{"compound": "indium bismuth telluride In2BiTe", "space_group": "#166", "method": "r2SCAN+rVV10, from the Fermi surface", "directionally averaged Drude plasma energy [eV]": 5.86}
{"compound": "ZrNiIr intermetallic", "space_group": "#74", "method": "r2SCAN, from the Fermi surface", "directionally averaged Drude plasma energy [eV]": 3.83}
{"compound": "scandium zirconium nitride ScZr3N4", "space_group": "#221", "method": "r2SCAN, from the Fermi surface", "directionally averaged Drude plasma energy [eV]": 7.64}
{"compound": "tantalum selenide Ta2Se3", "space_group": "#11", "method": "r2SCAN+rVV10, from the Fermi surface", "directionally averaged Drude plasma energy [eV]": 2.12}
{"compound": "Ti3Bi2 intermetallic", "space_group": "#129", "method": "r2SCAN, from the Fermi surface", "directionally averaged Drude plasma energy [eV]": 2.17}
{"compound": "Li5Ti8O16", "space_group": "P1", "method": "r2SCAN+rVV10, from the Fermi surface", "directionally averaged Drude plasma energy [eV]": 1.82}
{"compound": "ZrSi2-type LuGe2", "method": "r2SCAN, from the Fermi surface", "directionally averaged Drude plasma energy [eV]": 5.72}
{"compound": "mercury tin selenide HgSnSe", "space_group": "#67", "method": "r2SCAN+rVV10, from the Fermi surface", "directionally averaged Drude plasma energy [eV]": 3.35}
{"compound": "2H-niobium(IV) selenide", "method": "r2SCAN, from the Fermi surface", "directionally averaged Drude plasma energy [eV]": 3.03, "experiment": "plasma energy 2.71 eV (in the basal plane, conductivity sum rule to 8)"}
{"compound": "W3Al intermetallic", "space_group": "#223", "method": "r2SCAN, from the Fermi surface", "directionally averaged Drude plasma energy [eV]": 4.64}
{"compound": "ScCrMn", "space_group": "Amm2", "method": "r2SCAN, from the Fermi surface", "directionally averaged Drude plasma energy [eV]": 1.04}
{"compound": "molybdenum boride Mo3B", "space_group": "#63", "method": "r2SCAN, from the Fermi surface", "directionally averaged Drude plasma energy [eV]": 4.32}
{"compound": "Sb3Te2Se2", "space_group": "#12", "method": "r2SCAN+rVV10, from the Fermi surface", "directionally averaged Drude plasma energy [eV]": 4.35}
{"compound": "indium tungsten oxide InWO4", "space_group": "#13", "method": "r2SCAN, from the Fermi surface", "directionally averaged Drude plasma energy [eV]": 1.49}
{"compound": "Zr2RhCu intermetallic", "space_group": "#225", "method": "r2SCAN+rVV10, from the Fermi surface", "directionally averaged Drude plasma energy [eV]": 5.02}
{"compound": "α-Sr2VO4", "space_group": "I4/mmm", "method": "r2SCAN, from the Fermi surface", "directionally averaged Drude plasma energy [eV]": 2.23}